First-principles data

Al1 Nb1 O7 Sr3 (I4mm) by PBEsol => D_calc 5.277 g/cm^3, average nearest-neighbor distance ⟨d_NN⟩ 2.070 Å, unit-cell edge length a 3.897 Å, unit-cell parameter c 20.50 Å, ⟨d_NN⟩ (Al site, 5-fold coordination) 1.940 Å
double perovskite barium neodymium niobate by PBE => D_calc 6.295 g/cm^3, average nearest-neighbor distance ⟨d_NN⟩ 2.195 Å, unit-cell edge length a 10.53 Å, lattice parameter b 6.084 Å, unit-cell parameter c 6.132 Å, β (conventional cell) 125.3 ° [experiment: b = 6.045 Å (X-ray powder diffraction, on the paper's own axes); Ba2NdNbO6 (Fm-3m): density = 6.534 g/cm³]
Cd2Hg2SSeTe2 (Pmm2) by r²SCAN => D_calc 6.571 g/cm^3, average nearest-neighbor distance ⟨d_NN⟩ 2.672 Å, unit-cell edge length a 4.472 Å, lattice parameter b 8.957 Å, unit-cell parameter c 6.260 Å, ⟨d_NN⟩ (Hg site, 4-fold coordination) 2.742 Å
bcc bismuth by PBEsol => D_calc 11.59 g/cm^3, average nearest-neighbor distance ⟨d_NN⟩ 3.388 Å, unit-cell edge length a 3.913 Å, d_min(Bi–any atom) 3.388 Å [experiment: Bi (phase not stated): density = 9.8 g/cm³ (solid phase)]
Co1 In2 Li3 O6 (C2/m) by r²SCAN => D_calc 5.616 g/cm^3, average nearest-neighbor distance ⟨d_NN⟩ 2.019 Å, unit-cell edge length a 5.280 Å, lattice parameter b 9.342 Å, unit-cell parameter c 5.110 Å, β (conventional cell) 108.0 °
Fe3Ge (Pm-3m), -1.5% uniaxial strain along [110] by PBEsol => D_calc 8.613 g/cm^3, average nearest-neighbor distance ⟨d_NN⟩ 2.505 Å, minimum first-shell coordination distance d_min of Fe 2.505 Å, maximum distance from Fe to its first-shell neighbors 2.548 Å, mean transverse normal strain 0.502 %
magnesium tantalate (MgTa2O6) (Cmmm) by PBEsol => D_calc 7.753 g/cm^3, average nearest-neighbor distance ⟨d_NN⟩ 1.950 Å, unit-cell edge length a 6.614 Å, lattice parameter b 6.728 Å, unit-cell parameter c 9.283 Å
Mn1 Nb3 Se6 (P6_322) by PBEsol => D_calc 6.848 g/cm^3, average nearest-neighbor distance ⟨d_NN⟩ 2.551 Å, unit-cell edge length a 5.985 Å, unit-cell parameter c 12.63 Å, ⟨d_NN⟩ (Mn site, 6-fold coordination) 2.537 Å